First-principles data

SnGe2Si5 [P3m1], -0.8% biaxial strain in the (0001) plane by PBEsol => volume 21.9 Å^3/atom
SnBi2P2I2 [R3m, no. 160] by LDA => formation energy per atom -0.13 eV per atom
Sr2NbGaO6 [Fm-3m, no. 225] by PBE => volume 12.6 Å^3/atom
BaAl2TiO6 [R32, no. 155] by PBEsol => electron effective mass m* 1.03 m₀
beta-Fe2PO5 [I41/amd], at 2.5 GPa by PBEsol => DOS within ~0.4 eV of EF 0.535 states/eV per atom, max. atomic spin moment ms 3.687 μB [experimental value: Fe2PO5 (Pnma) at ambient pressure: ordered moment 4.22 μB (for Fe, the larger of two iron sites, at 12.1 K)]
anatase-type zirconia [I41/amd, no. 141] by PBE0@PBE => calculated band-gap energy 6.64 eV [experimental value: ZrO2 (phase not stated): band gap 5.8 eV (indirect)]
Sn2CO [R-3m, no. 166] by PBEsol => volume 14.5 Å^3/atom
BST50 [P4/mmm, no. 123], +2.4% uniaxial deformation along [100] by RPBE => hole eff. mass (directional harmonic avg.) 1.239 m₀, energy relative to the unstrained structure 6.019 meV atom⁻¹, applied uniaxial stress (σ > 0 for tension) 6.089 GPa
HgClI [P-4m2], +4.5% shear strain between [100] and [001] by PBE+D3(BJ) => electron effective mass m* 0.20 m₀
ordered Ge0.5Si0.5O2 [Cmmm, no. 65], under uniaxial strain of +1.6% in the [100] direction, other dimensions fixed by GW (G0W0@PBE) => calculated band-gap energy 5.33 eV
8H-SiC [P63mc], started as P63mc by r2SCAN => calculated band-gap energy 2.14 eV [experimental value: band gap 2.86 eV (8H, indirect, exciton gap)]
ordered W0.5Mo0.5O3 [P4/mmm, no. 123], 10 GPa by r2SCAN => relative change in volume ΔV/V0 -3.723 %
TiO2-II [Pbcn], -1% biaxial strain in the (001) plane by PET-OMAD-S (machine-learned potential) => energy relative to the unstrained structure 2.298 meV atom⁻¹, direction-averaged in-plane stress σip (positive for tension) -3.706 GPa
ZrSiN2O [Cm] by MACE-MPA-0 (machine-learned potential) => volume 14.8 Å^3/atom
Fe5Pt3Ni2 [P4/mmm, no. 123] by PBEsol => volume 12.4 Å^3/atom
PbCdSSe [R3m, no. 160], 4 GPa by PET-OMat-S (machine-learned potential) => lowest optical-branch frequency at the BZ center (negative for an imaginary mode) 68.82 1/cm
cubic perovskite strontium titanate, 4 GPa by rigid-ion Morse (force field) => volume 11.8 Å^3/atom [experimental value: SrTiO3 (Pm-3m) at ambient pressure: volume 11.91 Å³/atom (diffraction)]
NbHfP [Pnma] by PBEsol => DOS within ~0.4 eV of EF 0.542 states/eV per atom
InSc2AlN4 [P-4m2, no. 115] by GW (G0W0@PBE) => calculated minimum vertical band gap 2.735 eV
BaSrTiRuO6 [P4mm, no. 99], ε_biax = -0.75% in the (110) plane by PBE => DOS within ~0.2 eV of EF 0.386 states/eV per atom, energy relative to the unstrained structure 1.633 meV atom⁻¹, direction-averaged in-plane stress σip (positive for tension) -2.499 GPa
AgCu2Al3 [P2/m] by r²SCAN+D4 => DOS within ~0.2 eV of EF 0.292 states/eV per atom
silicon disulfide [P42/mnm, no. 136] by PBEsol => volume 17.2 Å^3/atom [experimental value: SiS2 (I-42d): volume 21.34 Å³/atom (diffraction)]
ordered Hf0.25Ti0.75Si [Pm, no. 6], ε_biax = -1% in the (001) plane by r2SCAN => maximum first-shell Ti–neighbour separation r_max 2.833 Å, strain along the (001) plane normal 0.852 %
WPt [Pmma, no. 51] by PBE (remark: without LO-TO splitting) => ω_max(Γ) 178 1/cm
magnesium metasilicate [R3c, no. 161], (0001) biaxial strain, ε∥ = +2.4%, ε⊥ = 0 by WC => hole eff. mass (directional harmonic avg.) 1.846 m₀
InGaO3 [R3c, no. 161], ε_biax = +1.6% in the (0001) plane by PBEsol => calculated minimum vertical band gap 1.602 eV [experimental value: unstrained InGaO3 (β-Ga2O3 type, C2/m): band gap 3.3 eV (approximate)]
HfZrN2 [Fdd2] by MACE-MPA-0 (machine-learned potential) => transverse wave speed cT in a polycrystalline solid 3.780 km s⁻¹, Debye temperature from elastic constants 546.8 K
BaTe3 [P-421m], +1.2% uniaxial strain along [100] by PBE => calculated minimum vertical band gap 0.774 eV
ordered Si0.5Ge0.5 [Fmmm, no. 69] by PBE (remark: without LO-TO splitting) => ω_max(Γ) 467 1/cm [experimental value: Si0.5Ge0.5 (diamond-type random alloy, Fd-3m): highest zone-centre phonon 490 cm⁻¹ (film, 300 K, Raman scattering)]
HgCdSe2 [P3m1] by MACE-MPA-0 (machine-learned potential) => lowest optical-branch frequency at the BZ center (negative for an imaginary mode) 28.62 1/cm
Pb2SO5 [C2/m, no. 12] by r2SCAN => formation energy per atom -1.57 eV per atom [experimental value: formation enthalpy -1182 kJ/mol (lanarkite, 298 K)]
B2 ScCu [Pm-3m] by PBEsol => elastic constant C44 53.03 GPa, Poisson's ratio from the Hill-averaged bulk and shear moduli 0.307, polycrystalline longitudinal sound velocity 5.364 km s⁻¹, transverse wave speed cT in a polycrystalline solid 2.828 km s⁻¹, Debye temperature from elastic constants 369.6 K